{"compound": "hexagonal NiWP", "space_group": "P6̄2m", "system": "uniaxial strain ε = -1.2% along [0001]", "method": "HSE06 hybrid DFT", "theoretical VBM–CBM gap [eV]": 0.0}
{"compound": "tetragonal CdPb₂S₃", "space_group": "I4/mmm", "method": "EV93", "theoretical VBM–CBM gap [eV]": 0.7}
{"compound": "trigonal Mo₃W₂Nb₄", "space_group": "P3̄m1", "method": "SOGGA", "theoretical VBM–CBM gap [eV]": 0.0}
{"compound": "Ta2WMoCo8", "space_group": "P3m1", "method": "DFT (PBEsol)", "theoretical VBM–CBM gap [eV]": 0.0}
{"compound": "tetragonal Hg₂SiTe₄", "space_group": "I4̄2m", "method": "DFT (PBEsol)", "theoretical VBM–CBM gap [eV]": 0.7}
{"compound": "triclinic GaHg₂CuSe₃S", "space_group": "P1", "method": "M06-SX", "theoretical VBM–CBM gap [eV]": 0.8}
{"compound": "tetragonal Ir₃MnLa₂P₄", "space_group": "P4̄m2", "method": "HISS", "theoretical VBM–CBM gap [eV]": 0.0}
{"compound": "orthorhombic iridium monosilicide", "space_group": "Pmmn", "method": "HSE06 hybrid DFT", "theoretical VBM–CBM gap [eV]": 0.0}
{"compound": "monoclinic FeSbTe", "space_group": "P2₁/c", "method": "HSEsol", "theoretical VBM–CBM gap [eV]": 0.8}
{"compound": "monoclinic NbTaK₂O₆", "space_group": "Cm", "system": "uniaxial strain ε = +2% along [001]", "method": "evGW0@r2SCAN", "theoretical VBM–CBM gap [eV]": 3.6, "experiment": "unstrained KTa0.5Nb0.5O3 (alloy): band gap = 3.6 eV"}
{"compound": "monoclinic InScY₂Na₄Te₈", "space_group": "C2/m", "method": "B1WC", "theoretical VBM–CBM gap [eV]": 0.2}
{"compound": "monoclinic cesium uranyl chloride", "space_group": "C2/m", "method": "DD-RSH-CAM", "theoretical VBM–CBM gap [eV]": 7.1}
{"compound": "hexagonal PbCuLa", "space_group": "P6₃mc", "method": "WC", "theoretical VBM–CBM gap [eV]": 0.0}
{"compound": "Al6C3N2", "space_group": "R-3m", "method": "HSE06 hybrid DFT", "theoretical VBM–CBM gap [eV]": 0.4}
{"compound": "rhombohedral AsIn₂AlO₆", "space_group": "R3", "method": "DFT-LDA", "theoretical VBM–CBM gap [eV]": 2.0}
{"compound": "B2 GaCo", "method": "r2SCAN+SOC", "theoretical VBM–CBM gap [eV]": 0.0}
{"compound": "tetragonal Ba₄AsTe₂Br", "space_group": "I4/mmm", "system": "lattice fixed to that of Ba₄SbTe₂Br", "method": "HSE06 hybrid DFT", "theoretical VBM–CBM gap [eV]": 1.5}
{"compound": "orthorhombic IrSeBr", "space_group": "Pmmn", "method": "HSE06+D3(BJ)", "theoretical VBM–CBM gap [eV]": 0.6}
{"compound": "β-lead(II) oxide", "system": "uniaxial strain ε = +1% along [010]", "method": "HSE06 hybrid DFT", "theoretical VBM–CBM gap [eV]": 3.0, "experiment": "unstrained PbO (Pbcm): band gap = 2.7 eV (at an unstated temperature)"}
{"compound": "orthorhombic GaBPAs", "space_group": "Pmm2", "method": "r2SCAN meta-GGA", "theoretical VBM–CBM gap [eV]": 0.5}
{"compound": "NiAs-type IrSn", "space_group": "P63/mmc", "system": "at 3 GPa", "method": "sX-LDA", "theoretical VBM–CBM gap [eV]": 0.0}
{"compound": "hexagonal Zr₆LuSc", "space_group": "P6̄m2", "method": "r2SCAN meta-GGA", "theoretical VBM–CBM gap [eV]": 0.0}
{"compound": "trigonal IrRu₂O₆", "space_group": "P3̄m1", "system": "-1.6% (0001) biaxial strain", "method": "HSE06 hybrid DFT", "theoretical VBM–CBM gap [eV]": 0.0}
{"compound": "Cu6BiSbSe8", "space_group": "Amm2", "system": "+3.6% biaxial strain in the (001) plane", "method": "r2SCAN meta-GGA", "theoretical VBM–CBM gap [eV]": 0.0}
{"compound": "tetragonal cobalt monoboride", "space_group": "I4₁/amd", "system": "+1% biaxial (001) strain at constant perpendicular cell length", "method": "HSE06 hybrid DFT", "theoretical VBM–CBM gap [eV]": 0.0, "experiment": "unstrained CoB (Pnma): band gap = 0 eV (a metal, no gap)"}
{"compound": "monoclinic Cu₂C₂N₂SeS", "space_group": "Pm", "method": "HSE06 hybrid DFT", "theoretical VBM–CBM gap [eV]": 3.2}
{"compound": "tetragonal tantalum dioxide", "space_group": "I4₁/a", "system": "+4.5% shear deformation between [110] and [001]", "method": "HSEsol", "remark": "doubtful: the k-points may have missed a band edge, or a crossing of bands", "theoretical VBM–CBM gap [eV]": 1.3, "experiment": "TaO2 (P42/mnm): band gap = 0.3 eV (film, spectroscopic ellipsometry)"}
{"compound": "monoclinic ordered Rb₀.₅Li₁.₅S", "space_group": "C2/m", "method": "WC", "theoretical VBM–CBM gap [eV]": 3.1}
{"compound": "cubic Co₄RhTa", "space_group": "F4̄3m", "method": "BLYP", "theoretical VBM–CBM gap [eV]": 0.0}
{"compound": "triclinic AlLi₇", "space_group": "P1̄", "system": "lattice fixed to that of Ag₇Al", "method": "HSE06 hybrid DFT", "theoretical VBM–CBM gap [eV]": 0.0}
{"compound": "tetragonal Ni₄Al₃", "space_group": "I4/mmm", "method": "r2SCAN meta-GGA", "theoretical VBM–CBM gap [eV]": 0.0}
{"compound": "monoclinic SnGe₅SeTe₅", "space_group": "Cm", "system": "uniaxial ε_[001] = +3%, ε⊥ = 0", "method": "DFT-LDA", "theoretical VBM–CBM gap [eV]": 0.3}